Q: What does HSEsol give for CsCuTe [Cmcm]?
A: The heat of formation is -0.66 eV atom⁻¹.

Q: What does r2SCAN+rVV10 give for rhombohedral Sb?
A: The heat of formation is 0.00 eV atom⁻¹.
Experiment gives Sb (amorphous, IV explosive) a formation enthalpy of 2.54 kcal/mol (298 K).

Q: What does PBEsol give for CoV4Te4 [I4/m]?
A: The heat of formation is -0.27 eV atom⁻¹.

Q: What does r2SCAN give for PbSiO3 [I-4]?
A: The heat of formation is -2.27 eV atom⁻¹.
In experiments on PbSiO3 (phase not stated), the formation enthalpy is -1145.7 kJ/mol (298 K).

Q: What does r2SCAN give for YScCl3 [C2/m]?
A: The heat of formation is -2.10 eV atom⁻¹.

Task: estimate the r2SCAN+rVV10 result for CsSr2Sb [Fm-3m].
Answer: heat of formation -0.33 eV atom⁻¹

Task: estimate the r2SCAN result for YTh2As3 [I4/mmm].
Answer: heat of formation -1.67 eV atom⁻¹

Task: estimate the r2SCAN result for Pt₃Hf₅ [P6₃/mcm].
Answer: heat of formation -0.92 eV atom⁻¹

Q: What does r2SCAN+rVV10 give for SrCd2Sb2 [P-3m1]?
A: The heat of formation is -0.64 eV atom⁻¹.

Q: What does HSE06 give for PtSr₂O₃ [Immm]?
A: The heat of formation is -2.11 eV atom⁻¹.

Q: What does r2SCAN+rVV10 give for Ag₂Te [P2₁2₁2₁] (NSP calculation)?
A: The heat of formation is -0.08 eV atom⁻¹.
When Ag2Te (P21/c) is measured, the formation enthalpy is -37.3 kJ/mol.

Q: What does r2SCAN+U give for CrCs₂O₃ [Cmce]?
A: The heat of formation is -1.97 eV atom⁻¹.